Experimentally, HfC (Fm-3m) has a bulk modulus of 242 GPa (room-temperature experiment of Brown et al. 1966). At the LAK level, zinc-blende HfC in F-43m shows a bulk modulus B of 165 GPa. At the MACE-MPA-0 (machine-learned potential) level, Mg3STe2 in P-3m1 shows a bulk modulus B of 50 GPa. Experimentally, unstrained TaC (Fm-3m) has a bulk modulus of 344 GPa (room-temperature experiment of Brown et al. 1966). At the DFT-LDA level, tantalum(IV) carbide (TaC) in P6̄2m, hexagonal (on the lattice of TaN) shows a bulk modulus B of 365 GPa. Measurements on ZnO (wurtzite, P63mc) find a bulk modulus of 142.6 GPa (x-ray diffraction under pressure). At the GGA-PBEsol level, ZnO in F-43m shows a bulk modulus B of 145 GPa. At the EAM (force field) level, Fe₃PtNi₄ in P4/mmm, tetragonal shows a bulk modulus B of 170 GPa. According to RPBE, ordered Si₀.₅Ge₀.₅ in P3m1, trigonal has a bulk modulus B of 71 GPa. At the PET-OMAD-S (machine-learned potential) level, TiNb₇N₈ in Cmmm, orthorhombic shows a bulk modulus B of 307 GPa. Measurements on MgO (rock salt, Fm-3m) find a bulk modulus of 162.8 GPa (single crystal, 300 K, Brillouin light scattering with XRD). According to PET-OMat-S (machine-learned potential), B4 magnesium monoxide has a bulk modulus B of 111 GPa. In experiments on AlN (P63mc), the bulk modulus is 208 GPa (wurtzite). According to SevenNet-0 (machine-learned potential), wurtzite AlN in P63mc has a bulk modulus B of 194 GPa. When La2O3 (P-3m1) is measured, the bulk modulus is 102 GPa (powder, high-pressure X-ray diffraction). According to GGA-PBE, hexagonal La2O3 in P-3m1 has a bulk modulus B of 114 GPa. At the PET-OMat-S (machine-learned potential) level, FeCoGeSi in P2₁, monoclinic shows a bulk modulus B of 176 GPa. According to PET-OMat-S (machine-learned potential), InGaAlN₃ in Imm2, orthorhombic has a bulk modulus B of 156 GPa. At the GFN1-xTB (tight binding) level, Mo3TaS8 in P-6m2 (remark: doubtful: it relaxed to a cell whose proportions differ from the given one's by over 8%) shows a bulk modulus B of 56 GPa. At the PET-OMAD-S (machine-learned potential) level, InAlSe3 in R-3 shows a bulk modulus B of 71 GPa. According to PET-OMAD-S (machine-learned potential), MnP-type platinum monosilicide has a bulk modulus B of 188 GPa. At the PET-OMat-S (machine-learned potential) level, Ta₂MoCo₉ in R3̄m, rhombohedral shows a bulk modulus B of 223 GPa.